Simulation summary

formula	symmetry	case	theory	remark	result	observed
VNbC2	P-6	-	PBEsol	-	atomic volume 11.0 A^3/atom	-
AgCuS	Cmcm	(100) surface, 7.8 Å film	r2SCAN	-	IP 5.66 eV	-
ordered GeTe0.25Se0.75	-	2D sheet	PBE	-	IP 4.42 eV	-
cristobalite-like BPO4	-	-	r2SCAN	-	calculated maximum gap around the Fermi energy 7.955 eV; calculated HOMO-LUMO energy gap ΔE_HL 7.955 eV	-
zinc-blende FeN	F-43m	-	AM05	-	density of states N(E) averaged over approximately E_F ± 0.2 eV 0.644 states/eV per atom; average Fermi velocity 3.725 10⁵ m/s	-
BN	P-6m2	sheet, 1 layer	HSE06	-	IP 6.61 eV	-
In2GaAsSb2	Imm2	-	MACE-MPA-0 (machine-learned potential)	-	arithmetic mean of the Voigt and Reuss shear moduli 19.72 GPa; Hill Young's modulus E_H 51.43 GPa; Hill-averaged Poisson ratio 0.304; empirically predicted hardness H_V 2.977 GPa; polycrystalline longitudinal sound velocity 3.609 km/s; v_t (polycrystal) 1.915 km/s	-
CdI2-type GeI2	-	-	HSE06@PBE	-	calculated direct band gap 2.605 eV	band gap = 2.59 eV (optical measurement)
ordered Sn0.25Si0.75	P3m1, #156	-	PBEsol	doubtful: it includes the strain energy of another functional's geometry	formation energy from the elements 0.15 eV atom⁻¹	-
Bi2Sb2S3TeSe2	Pm, #6	-	PBE+D3	-	atomic volume 27.6 A^3/atom	-
ordered In0.5Ga0.5N	R-3m, #166	(11-20) facet, 7.8 Å film	PBEsol	-	work function φ 4.56 eV	-
TiVGeSi3	C2, #5	-	PET-OMAD-S (machine-learned potential)	-	bulk modulus B_0 148 GPa	-
beta-MoSi2	P6222	(0001) surface, 13.1 Å film	LDA	-	work function φ 4.46 eV	MoSi2 (I4/mmm): work function = 4.73 eV
orthorhombic tridymite (SiO2)	C2221	neutral O vacancy (site 2 of 3), 36-atom cell, Si-rich	PBE	doubtful: it includes the strain energy of another functional's geometry	formation enthalpy 0.60 eV	-
MgSn3O4	I4mm, #107	-	SevenNet-0+D3(BJ) (machine-learned potential)	-	elastic constant C44 3.42 GPa; Hill-averaged Poisson ratio 0.293	-
In4GaAlAs6	Cm	-	PBEsol	doubtful: it includes the strain energy of another functional's geometry	formation energy from the elements -0.23 eV atom⁻¹	-
HfMoN2	P-6m2	-	PET-OMat-S (machine-learned potential)	-	arithmetic mean of the Voigt and Reuss shear moduli 181.7 GPa; Hill Young's modulus E_H 452.9 GPa; elastic constant C11 521.9 GPa; elastic constant C12 158.1 GPa; elastic constant C13 176.5 GPa; elastic constant C33 627.4 GPa	-
TaVO5	P2_1/m, #11	2D sheet, 2 layers	HSE06	-	conduction band minimum below the vacuum level 6.33 eV	-
ordered Hf0.5Zr0.5O2	P2_1/m, #11	(010) facet, 7.2 Å film	LDA	doubtful: it includes the strain energy of another functional's geometry	γ_surf 1.44 J m⁻²	-
ordered W0.5Mo0.5Se2	Pmma, #51	2D sheet, 2 layers	PET-OMat-S+D3(BJ) (machine-learned potential)	-	cleavage energy E_cl 0.57 J m⁻²	-
SnSO4	Pnma, #62	-	HSE06@PBE	-	calculated electronic band gap 5.03 eV	-
Hf3S5Se	R3	sheet, 3 layers	PBEsol	-	conduction band minimum below the vacuum level 5.20 eV	-
CoPt3Si4	Pm, #6	neutral Pt vacancy (V_Pt) (site 2 of 3), 32-atom cell, from the pure elements	SevenNet-0 (machine-learned potential)	-	formation enthalpy 1.74 eV	-
NiSi2	I4/mcm, #140	neutral Si vacancy (V_Si), under +0.8% of biaxial strain in the (001) plane, 24-atom cell	PBEsol	-	density of states N(E) averaged over approximately E_F ± 0.4 eV 0.326 states/eV per atom	-
Ga2AlAs3	I-4m2, #119	(100) facet, 4.1 Å film	PET-MAD-S 1.6 (machine-learned potential)	-	γ_surf 0.60 J m⁻²	-
MnFe2	Fmmm, #69	(001) facet, 17.8 Å film	PBE	-	magnetization M 1.74 Bohr magnetons per atom	-
Hf5ZrN6	P-62m, #189	-	PBE	-	calculated electronic band gap 0.00 eV	-
Mg3SSeTe	P3m1, #156	(11-20) facet, 4.3 Å film	PBE	-	IP 6.14 eV	-
IrCoNiSi6	I4mm	-	PBEsol	-	atomic volume 13.5 A^3/atom	-
Zn2SnSiN4	Pc	-	PET-OMat-S (machine-learned potential)	-	arithmetic mean of the Voigt and Reuss shear moduli 84.74 GPa; Hill Young's modulus E_H 215.1 GPa; frequency of the highest optical mode at Γ in the computed cell 798.8 cm^-1	-
Sn2Ge2SeS2Te	Pm, #6	-	B3PW91	doubtful: it includes the strain energy of another functional's geometry	mixing enthalpy with respect to Pm Sn2Ge2Se3Te and Pm Sn2Ge2S3Te 10.06 meV per atom	-
β-Si3N4	-	(0001) facet, 4.4 Å film	HSE06	-	IP 6.63 eV	-